Simulation summary

[r2SCAN] PbLa2Te4 [#122]: E_form = -1.45 eV per atom
[r2SCAN] Cu3Ge [#139], (103) slab: specific surface energy = 1.10 J/m^2
[r²SCAN+rVV10] ReAsSe [#31], (010) slab: vacuum work function = 5.23 eV
[HSE06] Lu2SiPO6N [Cm]: calculated band-gap energy = 5.60 eV
[r2SCAN] MgGeSe3 [#6]: net magnetic moment μ = 0.00 μB/atom
[HSE06] ScAsS4 [P-1]: E_form = -0.87 eV per atom
[r²SCAN, at 300 K with vibrations] CaSnO3 [Cmcm]: r2SCAN volume at room temperature including vibrational effects = 12.33 Å³ per atom [experiment: CaSnO3 (Pm-3m): volume = 10.97 Å³/atom (diffraction)]
[PBEsol] Ca8Pd [Fm-3m]: density ρ = 2.09 g/cm³, energy relative to competing phases = 22 meV per atom, D(E_F) = 1.02 per eV per atom
[r²SCANh] tetragonal β-Bi2O3: calculated minimum direct band gap = 2.79 eV, calculated band gap in the presence of spin-orbit coupling = 2.60 eV, density ρ = 8.95 g/cm³, energy relative to competing phases = 8 meV per atom [experiment: band gap = 2.58 eV (β, tetragonal), band gap = 2.58 eV (β, indirect), density = 9.14 g/cm³ (β, tetragonal)]
[r2SCAN] Ir2Al3 [#71], (015) slab: vacuum work function = 4.64 eV
[r2SCAN] Li3Ni7TiO11 [#1], (010) slab (remark: may be polar): specific surface energy = 1.42 J/m^2
[r²SCAN+rVV10] In7GaP8 [#216]: G = 36 GPa, Young's modulus = 92 GPa
[r2SCAN] BeGeP2 [#51]: E_form = -0.25 eV per atom
[HSE06 with independent particles, at long wavelengths] LiIn2MoF6 [Fm-3m], wavelength: 193: static refractive index (HSE06, independent-particle approximation) = 1.87, zero-frequency IPA birefringence from the HSE06 band structure = 0.000
[r2SCAN] Ti3TaIn2 [#123]: density ρ = 8.27 g/cm³, energy relative to competing phases = 14 meV per atom, cohesive energy (E_coh) = 4.64 eV per atom, D(E_F) = 0.46 per eV per atom
[r2SCAN] cubic LaGaO3: E_form = -2.93 eV per atom
[r2SCAN] MnTa2Si4N9 [#156]: cell volume per atom = 10.6 Å³ per atom
[r2SCAN] Ca6FeN5 [#5], (110) slab (remark: perhaps lowered by a distortion): specific surface energy = 0.79 J/m^2
[r2SCAN] LiTiPdIn [#216]: bulk modulus K = 115 GPa
[r²SCAN+U] Ti2NbWO8 [#10]: cell volume per atom = 11.0 Å³ per atom
[r2SCAN] RuSb2O6 [#136]: density ρ = 6.98 g/cm³, energy relative to competing phases = 92 meV per atom, cohesive energy (E_coh) = 4.47 eV per atom, D(E_F) = 0.32 per eV per atom
[r²SCAN+rVV10] PtGeS [#29], temperature: 300, grain: 20: κ_L along c at room temperature (r2SCAN-BTE) = 29.07 W/m·K
[r²SCAN+rVV10] orthorhombic ZnSnN2 [#33]: bulk modulus K = 155 GPa
[r²SCAN+rVV10] HfTiS6 [Pm], temperature: 300: max. principal κ_L (300 K, BTE, r2SCAN) = 14.51 W/m·K, κ_L (avg., isotopically pure, 300 K, r2SCAN-BTE) = 8.01 W/m·K, proportion of heat-carrying phonon scattering due to four-phonon interactions in an r2SCAN BTE calculation at room temperature = 11.0 %, phonon MFP at 50% of cumulative κ_L at room temperature from the Boltzmann transport equation with r2SCAN = 50.7 nm, κ_lat along the a axis at room temperature from the phonon Boltzmann equation in r2SCAN = 7.85 W/m·K, component of the lattice thermal conductivity tensor along b at room temperature (DFT-r2SCAN, BTE) = 14.51 W/m·K